Calculated properties

PBE+D3(BJ) predicts that monoclinic HfSn2SSe5 (No. 8) has a calculated band gap of 0.16 eV.
HSE predicts that hexagonal Ca4Sb2Se (11-20) (No. 187) (12.4 Å film) has a calculated band gap of 1.42 eV.
GGA-PBE predicts that a (110) thin film of Si2N2O (about 9 Å thick) has a calculated band gap of 3.66 eV.
GGA-PBEsol gives trigonal TiSTe (No. 156) a calculated band gap of 0.00 eV.
GGA-PBE gives tetragonal Ru2PtCoAl2 (No. 99) a calculated band gap of 0.00 eV.
HSE06@PBE gives orthorhombic Y2HfO5 (0 0 1) (No. 63) (5.4 Å film) a calculated band gap of 3.99 eV.
r²SCAN gives a (010) film of Ca2SnGe (about 9 Å thick (on the ordered crystal's own axes)) a calculated band gap of 0.00 eV.
GGA-PBEsol gives a (100) thin film of BiAs (about 11 Å thick, with P for the outermost As) a calculated band gap of 0.00 eV.
LDA gives orthorhombic HfTiSiGe (No. 47) a calculated band gap of 0.00 eV.
vdW-DF2 gives a free-standing 2D crystal of rhombohedral GeBi2Te4 (No. 160) (1 layer) a calculated band gap of 0.40 eV. Experimentally, bulk GeBi2Te4 (R-3m) has a band gap of 0.2 eV (0 K).
HSE gives a free-standing 2D crystal of rhombohedral SnBiSbTe4 (No. 166) (1 layer) (remark: doubtful: the step to a band edge, which was taken from another method's bands, may not hold here) a calculated band gap of 1.00 eV.
GGA-PBEsol predicts that ZrVB4 (Immm) has a calculated band gap of 0.00 eV.
WC gives orthorhombic MoP2 (0 1 0) (No. 36) (11.2 Å film) a calculated band gap of 0.00 eV. Experimentally, bulk MoP2 (orthorhombic Cmc21) has a band gap of 0 eV (metallic, no gap).
HSE gives orthorhombic HgGeSe2 (1 0 0) (No. 31) (9.8 Å film) (remark: doubtful) a calculated band gap of 0.79 eV.
PBE+D3 gives a free-standing 2D crystal of monoclinic ordered Cd0.5Zn0.5Cl2 (No. 12) (2 layers) a calculated band gap of 3.90 eV.
LAK gives rhombohedral MgZnSiGeO6 (No. 146) a calculated band gap of 4.38 eV.
LDA predicts that monoclinic Nb2WMo2 (0 0 1) (No. 12) (8.2 Å film) has a calculated band gap of 0.00 eV.
GGA-PBEsol gives monoclinic LaLuO3 (No. 11) a calculated band gap of 3.86 eV. In the lab, LaLuO3 (Pnma) shows an optical gap of 5.6 eV (at an unstated temperature, on a single crystal).
HSE06@PBE predicts that zincblende AlP (1 1 0) (No. 216) (11.6 Å film) has a calculated band gap of 1.94 eV. Measurements on bulk AlP (F-43m) find a band gap of 2.45 eV (300 K, indirect absorption edge).
GGA-PBE predicts that monoclinic Ga6P3Sb2As (1 0 0) (No. 5) (12.3 Å film) has a calculated band gap of 0.84 eV.
GGA-PBEsol gives orthorhombic Co2PtCu (1 1 0) (No. 47) (8.4 Å film) a calculated band gap of 0.00 eV.
GGA-PBE predicts that cubic Rb2KScH6 (1 1 0) (No. 225) (9.7 Å film) has a calculated band gap of 2.66 eV.
GGA-PBEsol predicts that a (001) film of SiO2 (about 9 Å thick, with Se for the outermost O) has a calculated band gap of 2.32 eV.
HSE predicts that thortveitite-type Cd2V2O7 has a calculated band gap of 3.91 eV.
r²SCAN gives tetragonal Y3Al2 (1 0 0) (No. 136) (16.5 Å film) a calculated band gap of 0.00 eV.
LDA gives monoclinic ordered W0.5Mo0.5Te2 (No. 8) a calculated band gap of 0.67 eV.
r²SCAN predicts that a (001) thin film of MnB (about 8 Å thick) has a calculated band gap of 0.00 eV.
GGA-PBEsol gives tetragonal ordered Sn0.5Ge0.5O2 (1 0 0) (No. 113) (9.2 Å film) a calculated band gap of 1.62 eV.
PBEsol+D3(BJ) gives rhombohedral ordered Mg0.5Zn0.5Se (11-20) (No. 160) (6.1 Å film) a calculated band gap of 2.27 eV.
PBE0 gives KRb2Bi (F-43m) a calculated band gap of 1.33 eV.
HSE06@PBE predicts that monoclinic Bi2Sb2SeTe5 (No. 6) has a calculated band gap of 0.44 eV.
SCAN gives a (110) thin film of InAs (about 11 Å thick) a calculated band gap of 0.86 eV.